| Compound | Space group | Case | experiment | Theory | Remark | Result |
|---|---|---|---|---|---|---|
| Mg3Nb2O8 | C2/m | -1.5% uniaxial strain along [001] | - | LDA | - | ΔE vs. the undeformed cell 1.252 meV/atom; axial stress under uniaxial loading (tensile positive) -2.061 GPa |
| C2CsF2O6Rb5 | Pm | - | - | r²SCAN+D3(BJ)-ATM | doubtful | hole conductivity effective mass (directional harmonic mean) 4.959 m_0 |
| Ni2O4Si | Fd-3m | +1.5% (111) biaxial strain | unstrained Ni2O4Si (Pnma): ordered moment = 2.03 μB (for Ni, 2 K, neutron powder diffraction) | LDA+U | - | highest spin magnetic moment among all atomic sites 1.755 Bohr magnetons |
| Mg5S4Te | I-4m2 | - | - | PBE0-1/3 | - | elastic constant C33 63.79 GPa; elastic constant C44 26.50 GPa; polycrystalline Poisson's ratio ν (Hill average) 0.347; aggregate compressional wave velocity V_P 5.599 km/s; transverse sound velocity v_t of the polycrystalline aggregate 2.711 km/s; Debye characteristic temperature from elastic data 312.6 K |
| sodium barium antimonide (NaBaSb) | P4/nmm | - | - | B3PW91 | - | calculated lowest direct band-gap energy E_dir 1.613 eV |
| LiCd2InTe4 | I-42m | - | - | optB88-vdW | - | CBM effective mass 0.10 m_0 |
| C15 NbCr2 | Fd-3m | +2.4% uniaxial strain along [110], other dimensions held | - | HSE06 | - | lowest zone-center optical phonon frequency (negative if imaginary) 185.6 1/cm |
| Ru2CoAl3 intermetallic | Cmmm | - | - | HISS | - | lowest zone-center optical phonon frequency (negative if imaginary) 153.8 1/cm |
| BaSrBi10 | C2/m | +4.5% shear strain between [010] and [100] | - | r2SCAN | doubtful: it relaxed to a cell whose proportions differ from the given one's by over 8% | lowest zone-center optical phonon frequency (negative if imaginary) 21.11 1/cm |
| titanium aluminum oxide (TiAlO3) | R-3 | -0.5% (0001) biaxial strain | - | GAM | - | density of states N(E) averaged over approximately E_F ± 0.2 eV 0.420 states/eV per atom; spin polarization around the Fermi energy 100 %; highest spin magnetic moment among all atomic sites 0.887 Bohr magnetons |
| lanthanum aluminum fluoride (LaAlF6) | Fm-3m | - | - | AM05 | doubtful | hole conductivity effective mass (directional harmonic mean) 5.588 m_0 |
| Ag2PbS3 | Cmc21 | - | - | r2SCAN | - | G_VRH 10.84 GPa; Hill Young's modulus E_H 30.40 GPa; polycrystalline Poisson's ratio ν (Hill average) 0.402; aggregate compressional wave velocity V_P 3.429 km/s; transverse sound velocity v_t of the polycrystalline aggregate 1.387 km/s; Debye characteristic temperature from elastic data 158.9 K |
| CoNi3Pd2 intermetallic | P2/m | - | - | PBEsol+SOC | - | density of states N(E) averaged over approximately E_F ± 0.2 eV 1.373 states/eV per atom; highest spin magnetic moment among all atomic sites 1.863 Bohr magnetons; maximum absolute m_orb over all atomic sites 0.083 Bohr magnetons |
| copper molybdenum fluoride (CuMoF6) | R-3 | - | - | SevenNet-0 (machine-learned potential) | doubtful: it relaxed to a cell whose proportions differ from the given one's by over 8%; without LO-TO splitting | highest phonon wavenumber at q = 0 (without LO–TO splitting) 535 1/cm |
| ZrNbAl intermetallic | I4/mmm | - | - | PET-MAD-S 1.6 (machine-learned potential) | - | atomic volume 20 Å³/atom |
| mercury telluride (HgTe) | Pmmn | - | HgTe (zinc blende, F-43m): highest zone-centre phonon = 116 cm⁻¹ (film, 1.5 K, resonant Raman scattering) | PBEsol | without LO-TO splitting | highest phonon wavenumber at q = 0 (without LO–TO splitting) 146 1/cm |
| HgPb3S2Se2 | Pmm2 | - | - | HISS | doubtful | calculated energy band gap 0.3 eV |
| strontium palladium oxide (SrPdO3) | P6322 | - | - | SG4 | - | incompressibility 96 GPa |
| O5Sb2 | Fdd2 | -2% (001) biaxial strain | - | r2SCAN | - | maximum distance from Sb to its first-shell neighbors 1.978 Å |
| TiAu4 intermetallic | I4/m | - | - | AM05 | - | density of states N(E) averaged over approximately E_F ± 0.2 eV 0.693 states/eV per atom |
| barium magnesium telluride (BaMgTe2) | P4/mmm | - | - | LDA | doubtful: the cell and its end members may not have kept one structure | excess enthalpy over a mechanical mixture of Fm-3m BaTe and Fm-3m MgTe 247.6 meV/atom |
| strontium telluride (Sr4Te3) | R-3m | - | - | r2SCAN | - | atomic volume 41 Å³/atom |
| Ba2CuAu | P63/mmc | +0.75% uniaxial strain along [1-100] | - | CHGNet 0.3.0 (machine-learned potential) | - | atomic volume 38 Å³/atom |
| AsNbP2Ta2 | Amm2 | -3% uniaxial deformation along [001], cell otherwise fixed | - | TM | - | density of states N(E) averaged over approximately E_F ± 0.2 eV 0.143 states/eV per atom; ΔE vs. the undeformed cell 14.06 meV/atom; axial stress under uniaxial loading (tensile positive) -9.308 GPa |